Calculated properties

| Compound | Space group | experiment | Functional | Result |
|---|---|---|---|---|
| LiPbCeBr6 | P-31c | - | r2SCAN+U shifted to the HSE06 gap | long-wavelength refractive index 1.84; ε_inf 3.39; real part of the complex refractive index at 589 nm 1.88; long-wavelength birefringence 0.014; Δn(589 nm) 0.014; Abbe number 34 |
| CsAcMnTe3 | P21/m | - | r2SCAN+rVV10 shifted to the HSE06 gap | long-wavelength refractive index 2.33; ε_inf 5.41; real part of the complex refractive index at 589 nm 2.55; long-wavelength birefringence 0.143; Δn(589 nm) 0.233; photon energy at which the direct absorption coefficient reaches 1 μm⁻¹ 2.73 eV |
| low-temperature 4H-SrMnO3 | - | SrMnO3 (cubic perovskite, Pm-3m): electronic permittivity 7.6 (ceramic, 300 K, infrared reflectivity above the phonon frequencies) | r2SCAN+U shifted to the HSE06 gap | long-wavelength refractive index 2.28; ε_inf 5.22; real part of the complex refractive index at 589 nm 2.40; long-wavelength birefringence 0.134; Δn(589 nm) 0.163; Abbe number 14 |
| CsK2BP2 | C2/c | - | r2SCAN+rVV10 shifted to the HSE06 gap | long-wavelength refractive index 2.17; ε_inf 4.70; real part of the complex refractive index at 589 nm 2.41; long-wavelength birefringence 0.603; Δn(589 nm) 0.942; photon energy at which the direct absorption coefficient reaches 1 μm⁻¹ 2.83 eV |
| RbMnHP3O10 | C2 | - | r2SCAN+U shifted to the HSE06 gap | long-wavelength refractive index 1.60; ε_inf 2.55; real part of the complex refractive index at 589 nm 1.62; long-wavelength birefringence 0.097; Δn(589 nm) 0.120; Abbe number 26 |
| CH5B9Br5Cs | P4/nmm | - | r2SCAN+rVV10 shifted to the HSE06 gap | long-wavelength refractive index 1.81; ε_inf 3.27; real part of the complex refractive index at 589 nm 1.84; long-wavelength birefringence 0.006; Δn(589 nm) 0.008; Abbe number 36 |
| KPbNiF6 | P312 | - | r2SCAN+U shifted to the HSE06 gap | long-wavelength refractive index 1.63; ε_inf 2.66; real part of the complex refractive index at 589 nm 1.68; long-wavelength birefringence 0.085; Δn(589 nm) 0.261; photon energy at which the direct absorption coefficient reaches 1 μm⁻¹ 1.57 eV |
| ThSnTe3 | P21/m | - | r2SCAN+rVV10 shifted to the HSE06 gap | long-wavelength refractive index 3.81; ε_inf 14.5; real part of the complex refractive index at 589 nm 4.92; long-wavelength birefringence 0.323; Δn(589 nm) 0.334; photon energy at which the direct absorption coefficient reaches 1 μm⁻¹ 1.26 eV |